Calculated properties

- Sr₄In₄N (#123): a learned potential, which relaxed it where DFT didn't volume after relaxation with a machine-learning potential only 28.13 Å³ per atom, formation energy from geometry optimization with a machine learning interatomic potential alone -0.450 eV per atom, E_hull (ML potential only, no DFT relaxation) 118 meV per atom
- trifluoramine oxide (#160): BSE on r2SCAN F K-edge linear dichroism 3.232 Mb, BSE core-exciton binding energy of the first F K-edge peak 7.6 eV
- La₃AgSiS₇ (#173): r2SCAN meta-GGA ε_inf 6.50, frequency of the lowest Γ-point optical mode 35 cm⁻¹, wavenumber of the highest vibrational mode at the Brillouin zone center with TO–LO splitting 560 cm⁻¹, mean polar phonon frequency 136 cm⁻¹
- antimony selenoiodide (#156): r2SCAN meta-GGA V/N 34.6 Å³ per atom; vs experiment: SbSeI (Pnma): volume 31.15 Å³/atom (diffraction)
- niobium(V) oxide (#59), spin-paired calculation: r2SCAN+rVV10 ΔEf -2.90 eV per atom; vs experiment: Nb2O5 (phase not stated): formation enthalpy -455.2 kcal/mol (298 K, combustion calorimetry)
- Ti₂AlC MAX phase (#194): r2SCAN meta-GGA spin polarization of the current (negative for minority spin) 0.0 %, ωp,min over all directions 2.23 eV, maximum plasma frequency over all directions 4.57 eV, ρλ 16.7 10⁻¹⁶ Ω m², best-axis ρλ product 12.4 10⁻¹⁶ Ω m², ρλ along the worst axis 53.4 10⁻¹⁶ Ω m²
- sodium cyanide phase III: HSE06 hybrid DFT calculated energy gap 6.85 eV
- MnCu₂P₂ (#115), double counting: fixed, kelvin: 600: PBEsol+DMFT at 600 K with a fixed double counting proportion of states on the magnetic ions at the poorer edge of the DMFT band gap, defined as 0 if the gap is absent or set by a broad band 0.0 %